| Compound | Symmetry | System | measured | Method | Remark | Result |
|---|---|---|---|---|---|---|
| Ag2Pd3Sn | C2/m | - | - | r2SCAN meta-GGA | - | lattice constant a 8.501 Å; lattice constant b 4.229 Å; lattice constant c 5.619 Å; density 10.96 g/cm³; mean distance to the nearest neighbour 2.763 Å; β of the conventional cell 101.4 ° |
| hexagonal Ga3RhTi2 | P6_3/mmc | - | - | BEEF-vdW | - | density of states within about 0.4 eV of the Fermi level 0.619 states/eV per atom |
| tetragonal W5V3 | P4/mmm | neutral vanadium-on-W antisite (next to 5 V and 9 W), 32-atom cell | - | DFT (PBEsol) | - | density of states within about 0.4 eV of the Fermi level 0.661 states/eV per atom |
| TiTa2Ge2 | P4/mbm | (100) surface, 10.1 Å film | - | DFT (PBEsol) | - | work function 4.4 eV |
| Mn3Ru2CoAs3 | Amm2 | (010) surface, 22.0 Å film | - | MACE-MPA-0 (machine-learned potential) | - | surface energy 1.3 J/m2 |
| monoclinic CdAt3 | C2 | neutral missing At atom (site 2 of 4), 32-atom cell | - | DFT (PBEsol) | - | net spin moment of the cell 0.997 μB; largest spin moment on one atom 0.126 μB |
| trigonal WMn2Ba3O9 | P-3m1 | neutral missing O atom (next to 1 Mn and 1 W), 30-atom cell, from the pure elements | - | r2SCAN meta-GGA | - | defect formation energy 5.0 eV |
| trigonal Al8Hf3Sc | P3m1 | neutral missing Al atom (site 3 of 4), 36-atom cell | - | DFT (PBEsol) | - | density of states within about 0.4 eV of the Fermi level 0.535 states/eV per atom |
| tetragonal Au5Ti3(110) surface | P4/mmm | 4.8 Å film | - | r2SCAN meta-GGA | - | net moment 0.5 μB/atom |
| monoclinic Al18Ni3TiTa2 | C2 | - | - | EAM (force field) | - | shear modulus (Hill average) 29.97 GPa; Young's modulus (Hill average) 80.11 GPa; highest zone-centre vibration of the computed cell 306.7 cm⁻¹; energy of mixing from TiNiAl6 and TaNiAl6 in the C2 structure -0.069 meV/atom; Poisson's ratio (Hill average) 0.337; longitudinal speed of sound in a polycrystal 5.124 km/s |
| monoclinic Sn2HfS2Te4 | Cm | - | - | rev-vdW-DF2 | - | volume 29 Å³/atom |
| rhombohedral CuNiSr2(11-20) surface | R3m | 8.3 Å film | - | BEEF-vdW | - | density of states within about 0.2 eV of the Fermi level 0.739 states/eV per atom |
| orthorhombic Sc3Se2S(001) surface | Immm | 11.4 Å film | - | HSE06 hybrid DFT | - | density of states within about 0.2 eV of the Fermi level 0.375 states/eV per atom |
| tetragonal Mo4V5 | I4/mmm | - | - | MACE-MPA-0 (machine-learned potential) | without LO-TO splitting | top optical phonon 277 cm-1 |
| cubic Laves phase Co2Ti | - | Ge-for-Co substitution, 1 in 16 | - | OFR2 | doubtful: it includes the strain energy of another functional's geometry | substitution energy -0.7 eV |
| Mg4SiGeO8 | F-43m | - | - | DFT (PBEsol) | - | transverse speed of sound in a polycrystal 5.209 km/s; elastic Debye temperature 804.7 K; highest zone-centre vibration of the computed cell 779.8 cm⁻¹ |
| hexagonal GaIn4Mg6Ba6Ge | P-62m | - | - | r2SCAN meta-GGA | doubtful: it relaxed to a cell whose proportions differ from the given one's by over 8% | volume 33 Å³/atom |
| tetragonal AlGa6La | P4/mmm | neutral interstitial H atom, 32-atom cell | - | r2SCAN meta-GGA | - | density of states within about 0.4 eV of the Fermi level 0.322 states/eV per atom |
| tetragonal ordered Sc0.2Al0.8N | I-4m2 | - | Sc0.2Al0.8N (alloy, P63mc): band gap = 5.0 eV (film, absorption edge from spectroscopic ellipsometry) | HSE06 hybrid DFT | - | theoretical widest gap near the Fermi level 3.812 eV; theoretical gap between filled and empty levels 3.812 eV |
| tetragonal ordered LaZn2In0.5Ga1.5 | P-4m2 | neutral missing Zn atom (site 1 of 3), 30-atom cell | - | HSEsol | - | density of states within about 0.4 eV of the Fermi level 0.284 states/eV per atom |
| Fe3PtNi4 | R-3m | neutral Fe-on-Pt antisite, 32-atom cell | - | N12 | - | density of states within about 0.4 eV of the Fermi level 1.146 states/eV per atom; spin polarisation near the Fermi level -57.79 %; net spin moment of the cell 44.17 μB; largest spin moment on one atom 2.604 μB |
| monoclinic ordered CuIn0.75Ga0.25O2 | P2/m | S-for-O substitution (site 3 of 4), 1 in 16 | - | DFT (PBEsol) | - | theoretical widest gap near the Fermi level 0.419 eV; theoretical gap between filled and empty levels 0.419 eV |
| monoclinic Y4N2Te3(010) surface | C2/m | 8.1 Å film | - | DFT (PBEsol) | - | surface energy 0.9 J/m2 |
| tetragonal Al4NiPtRu2(110) surface | P4mm | 8.5 Å film | - | HSE06 hybrid DFT | - | theoretical band gap 0.0 eV |
| Nb4Au | C2/m | - | - | PET-MAD-S 1.6 (machine-learned potential) | - | bulk modulus 152 GPa |
| Ti3VC2P2 | P3m1 | - | - | DFT (PBEsol) | - | density of states within about 0.4 eV of the Fermi level 0.457 states/eV per atom |
| orthorhombic ordered PtGe0.5Sn0.5 | Pmmn | - | - | DFT-LDA | - | density of states within about 0.2 eV of the Fermi level 0.388 states/eV per atom |
| tetragonal Ag2MgGeS4 | I-4 | - | - | r2SCAN meta-GGA | doubtful | hole mass (harmonic mean over directions) 0.848 m_e |
| HgZn3S4 | Amm2 | - | - | WC | - | energy of formation -0.8 eV/atom |
| monoclinic Au2Pd6Zr(100) surface | C2/m | 8.4 Å film | - | r2SCAN meta-GGA | - | density of states within about 0.2 eV of the Fermi level 0.522 states/eV per atom |
| Ba2Pt5Au5 | Pmmm | Sr substituting for Ba (next to 6 Au and 12 Pt), 1 in 4 | - | r²SCAN+SOC | - | density of states within about 0.4 eV of the Fermi level 0.460 states/eV per atom |
| wolframite-type ScNbO4 | P2/c | V substituting for Sc, 1 in 4 | - | r2SCAN meta-GGA | - | substitution energy 3.4 eV |